Calculated properties

When W4SSe6Te in Cm, no. 8 (-1.5% equibiaxial strain in (100)) is calculated with GFN1-xTB (tight binding) (remark: doubtful), the hole mass (harmonic mean over directions) is 1.130 m_e.
We ran SevenNet-l3i5 (machine-learned potential) on CsAlSiO4 in P63 and found that its volume is 16.6 Å³ per atom. Experimentally, CsAlSiO4 (Pna21) has a volume of 16.22 Å³/atom (diffraction).